Experimentally, ScP (Fm-3m) has a volume of 18.74 Å³/atom (diffraction). With PBE, we obtain for rock-salt ScP a volume of 18.8 Å³/atom.
Calculations on TiMo2SnS8 (space group C2/m) with PBEsol yield a shortest Mo nearest-neighbour distance of 2.390 Å and a maximum first-shell bond length around molybdenum of 2.411 Å.